| formula | symmetry | system | method | remark | volume [Å³ per atom] | experiment |
|---|---|---|---|---|---|---|
| orthorhombic Gd₂BaS₄ | Pnma | - | PBE+U | - | 27 | - |
| monoclinic AlIn₃O₆ | Cm | - | MACE-MPA-0 (machine-learned potential) | - | 13 | - |
| SnS2 | I-42d | -3% biaxial strain in the (100) plane | LDA | - | 24 | - |
| PbCdGeS4 | I-4 | +2.4% biaxial strain in the (001) plane | PET-OMat-S (machine-learned potential) | - | 30 | - |
| orthorhombic GeSiC | Imm2 | -1% biaxial strain parallel to (001) | PBEsol | - | 14 | - |
| orthorhombic NiCo₂Fe₃ | Cmmm | +1% biaxial strain parallel to (001) | EAM (force field) | doubtful: it relaxed to a cell whose proportions differ from the given one's by over 8% | 11 | - |
| orthorhombic PdPtMn₂ | Pmmm | - | PBE | - | 15 | - |
| monoclinic LuYLa₂O₆ | Pm | - | PBE | - | 15 | - |
| wurtzite indium arsenide | - | - | PBEsol | - | 28 | InAs (F-43m): volume = 27.79 Å³/atom (diffraction) |
| trigonal Co₈TiNb₂Ta | P3m1 | uniaxially strained by +1% along [0001] | PET-OMat-S (machine-learned potential) | - | 13 | - |
| orthorhombic Ti₃HfSi₄ | Pmmm | uniaxially strained by -1.5% along [001] | PBEsol | - | 15 | - |
| Pt3SSe3Te2 | P3m1 | +1.5% biaxial strain in the (0001) plane | PBE+D3(BJ) | - | 21 | - |